Calculations on SnHfSiGeO7 (P1, triclinic) (-1.2% uniaxial strain parallel to [001]) with PBEsol yield a static dielectric constant of 20.2.
As measured, BeSe (F-43m) has a highest zone-centre phonon of 501 cm⁻¹ (film, Raman scattering). With PBEsol, we obtain for zinc-blende BeSe (F-43m) (-1.2% biaxial strain in the (111) plane) (remark: without LO-TO splitting) a highest zone-center phonon of 530 cm⁻¹.
With OFR2, we obtain for AuInSb (P4/nmm, tetragonal) a volume of 24.5 Å³ per atom.
Calculations on SrTiPt2Ga (I-4m2, tetragonal) (-1.5% (001) biaxial strain) with LDA yield a density of states within about 0.2 eV of the Fermi level of 0.964 states/eV per atom, an energy relative to the unstrained cell of 3.078 meV/atom and a mean in-plane stress, positive in tension of -1.927 GPa.
Calculations on Ge2Si3 (R3m, rhombohedral) with r²SCAN yield a lowest optical phonon at the zone centre (negative if imaginary) of 63.51 cm⁻¹, a mean lattice thermal conductivity at 300 K of 77.28 W/(m K), a lattice thermal conductivity across the c axis at 300 K of 86.52 W/(m K), a lattice thermal conductivity along the c axis at 300 K of 58.80 W/(m K) and a mean lattice thermal conductivity at 300 K with a single isotope of each element of 93.71 W/(m K).
With r²SCAN, we obtain for MnGaSi (I4/mmm) (remark: without LO-TO splitting) a highest zone-center phonon of 480 cm⁻¹.
Calculations on NbAu4 (I4/m, tetragonal) (-2.4% uniaxial strain parallel to [001]) with PBEsol (remark: without LO-TO splitting) yield a highest zone-center phonon of 167 cm⁻¹.
With PET-OMAD-S (machine-learned potential), we obtain for BaMg3La2 (P4/mmm) a lowest optical phonon at the zone centre (negative if imaginary) of 53.53 cm⁻¹.
Calculations on ZnAl4As4S (R3m) with r2SCAN+D3(BJ)-ATM yield a computed smallest direct gap of 1.938 eV.
With r²SCAN, we obtain for TaSnSe2 (P-6m2, hexagonal) (-1.5% uniaxial strain parallel to [1-100]) (remark: without LO-TO splitting) a highest zone-center phonon of 281 cm⁻¹.
With PET-OMat-S (machine-learned potential), we obtain for NbRhZn (I4mm, tetragonal) a formation energy of -0.29 eV per atom.
With PBEsol, we obtain for CsRbNaAlH6 (F-43m, cubic) a bulk modulus of 27 GPa.
Calculations on Ag2HfP2 (P-3m1) with PBEsol yield a formation energy of -0.41 eV per atom.
Calculations on VRuCoSi3 (R3m, rhombohedral) with HSE06 yield a density of states within about 0.2 eV of the Fermi level of 0.382 states/eV per atom.
With HSE06, we obtain for In5N2PAs2 (R3m) a volume of 22.3 Å³ per atom.
Calculations on RbTcF6 (Fm-3m, cubic) (+3% (110) biaxial strain) with LDA yield an energy relative to the unstrained cell of 2.776 meV/atom and a mean in-plane stress, positive in tension of 0.595 GPa.